Simulation summary

Compound & Symmetry & Case & experimental value & Functional & Remark & Result \\
\hline
Mg$_3$HgO$_4$ (magnesium mercury oxide) & #65 & - & - & PBE & doubtful & direction-averaged hole mass m$_h$ (harmonic mean) 1.157 m₀ \\
yttrium orthoaluminate & #167 & - & YAlO3 (perovskite, Pnma): formation enthalpy = -1813.4 kJ/mol (298 K) & r2SCAN+rVV10 & doubtful: it includes the strain energy of another functional's geometry & formation energy per atom -3.7 eV/atom \\
Y$_2$ScInN$_4$ (yttrium scandium indium nitride) & #8 & -1% (001) biaxial strain & - & PBEsol & - & static ε$_r$ 52 \\
C1 N1 Nb1 V1 & #123 & -2.4% (001) biaxial strain & - & PBEsol & - & unit-cell edge length a 2.934 angstrom; cell length c 4.364 angstrom; density 7.507 g/cm3; average distance from each atom to its closest neighbor 2.075 angstrom; shortest V nearest-neighbour distance 2.075 angstrom; longest V–neighbour distance in the first coordination sphere 2.182 angstrom \\
Cs$_4$CdPb$_3$Br$_{12}$ (cesium cadmium lead bromide) & #229 & +1.2% (001) biaxial strain & - & PBEsol & - & theoretical band-gap energy 1.4 eV \\
TlHgCl3 & Pm-3m & - & - & PBE & - & cell volume per atom 30 Å³ per atom \\
C1 Ge4 Pb1 Si4 & #44 & +2% (001) biaxial strain & - & PET-MAD-S 1.6 (machine-learned potential) & - & cell volume per atom 21 Å³ per atom \\
Mg-Cu-Al compound MgCuAl$_2$ & #63 & - & - & PBEsol & - & mean density of states in a window of roughly ±0.2 eV centred on E$_F$ 0.275 states/eV per atom \\
S1 Te1 W1 & #160 & external pressure of 2 GPa & - & vdW-DF-cx & - & cell volume per atom 21 Å³ per atom \\
HgZn4Se4Te & Imm2 & -2.4% biaxial strain in the (001) plane & - & PET-OMAD-S (machine-learned potential) & - & cell volume per atom 24 Å³ per atom \\
Al4 As3 Sb1 & #8 & +3% (010) biaxial strain & - & PBEsol & - & longest As–neighbour distance in the first coordination sphere 2.559 angstrom; lattice strain Δd/d$_0$ of the (010) planes -1.660 % \\
Al1 H1 O2 & - & free-standing 2D crystal, uniaxially strained in-plane by +2.4%, normal to a shortest lattice vector, remaining dimensions unchanged & - & MACE-MPA-0 (machine-learned potential) & - & strain energy per atom 3.449 meV/atom; uniaxial stress (tension positive) 3.308 N/m \\
NaLaZr$_2$O$_6$ (sodium lanthanum zirconium oxide) & #225 & - & - & PBE & - & theoretical band-gap energy 2.6 eV \\
C1 Ge4 Sn1 & #4 & - & - & MACE-MPA-0 (machine-learned potential) & - & G$_H$ 24.67 GPa; modulus of elasticity (Hill average) 66.11 GPa; Poisson's ratio (Voigt–Reuss–Hill average) 0.340; polycrystalline longitudinal elastic wave velocity v$_l$ 4.208 km/s; shear sound speed (polycrystalline) 2.073 km/s; Debye temperature Θ$_D$ from the average sound velocity 254.0 K \\
Ga1 N2 Sb1 & #156 & - & - & vdW-DF2 & - & cell volume per atom 18 Å³ per atom \\
ScGaAl$_6$N$_8$ (scandium gallium aluminum nitride) & #12 & -1.5% (100) biaxial strain & - & PBEsol & - & longest Ga–neighbour distance in the first coordination sphere 2.158 angstrom; lattice strain Δd/d$_0$ of the (100) planes 1.222 % \\
WC-type molybdenum phosphide & - & +1% (0001) biaxial strain & unstrained MoP (P-6m2): volume = 14.35 Å³/atom (diffraction) & SevenNet-0 (machine-learned potential) & - & cell volume per atom 15 Å³ per atom \\
Sr2H3I & P-3m1 & -1% uniaxial strain along [1-100] & unstrained Sr2H3I (P-3m1): a = 4.26, c = 7.749 Å & PBE & - & unit-cell edge length a 4.221 angstrom; cell length c 7.728 angstrom; density 4.220 g/cm3; average distance from each atom to its closest neighbor 2.661 angstrom; shortest Sr nearest-neighbour distance 2.454 angstrom; longest Sr–neighbour distance in the first coordination sphere 2.474 angstrom \\
barium titanate & #20 & biaxially strained by +2.4% in the (001) plane, cell otherwise fixed & unstrained BaTiO3 (tetragonal, P4mm): band gap = 3.3 eV & PBEsol & - & theoretical band-gap energy 2.1 eV \\
Fe-Co-Ni compound FeCo$_2$Ni & #123 & - & - & SCAN & doubtful: it includes the strain energy of another functional's geometry & formation energy per atom -0.1 eV/atom \\
Cu1 Ga1 O1 Te1 & #156 & external pressure of 3 GPa & - & PBEsol & - & mean density of states in a window of roughly ±0.2 eV centred on E$_F$ 0.480 states/eV per atom; average v$_F$ 4.537 10⁵ m/s \\
RuCoSi$_4$ (ruthenium cobalt silicide) & #166 & external pressure of 16 GPa & - & PBEsol & - & cell volume per atom 13 Å³ per atom \\
Pb$_2$HfZrO$_6$ (lead hafnium zirconium oxide) & #99 & +1% (100) biaxial strain & - & PBEsol & - & effective mass of electrons 0.33 m₀ \\
Zr$_2$VRu$_3$Si$_3$ (zirconium vanadium ruthenium silicide) & #38 & uniaxial strain ε = -1.5% along [100] & - & PBEsol & doubtful & largest local spin magnetic moment μ$_{spin}$ 0.530 μB \\
KSrZrNbO6 & F-43m & - & - & r2SCAN & doubtful & direction-averaged hole mass m$_h$ (harmonic mean) 1.409 m₀ \\
ScCu$_2$InO$_4$ (scandium copper indium oxide) & #164 & - & - & PBE & - & theoretical band-gap energy 0.5 eV \\
BaCaHf$_2$O$_6$ (barium calcium hafnium oxide) & #225 & - & - & MACE-MPA-0 (machine-learned potential) & - & formation energy per atom -3.5 eV/atom \\
Ba1 Ge3 Mn1 O9 & #188 & - & - & r2SCAN & - & largest local spin magnetic moment μ$_{spin}$ 2.860 μB \\
GeSb2S4 & R3m & - & - & LAK & - & effective mass of electrons 0.31 m₀ \\
C54-titanium disilicide & - & uniaxial strain ε = +0.75% along [100] & - & MACE-MPA-0 (machine-learned potential) & - & strain energy per atom 0.587 meV/atom; uniaxial stress σ (positive in tension) 1.757 GPa \\
T-lanthanum cuprate & #139 & - & - & revPBE & - & mean density of states in a window of roughly ±0.2 eV centred on E$_F$ 0.158 states/eV per atom \\
Ge1 S8 Sn3 & - & free-standing 2D crystal, uniaxially strained by +1% along a shortest lattice vector & - & PBE & - & strain energy per atom 0.788 meV/atom; uniaxial stress (tension positive) 0.641 N/m \\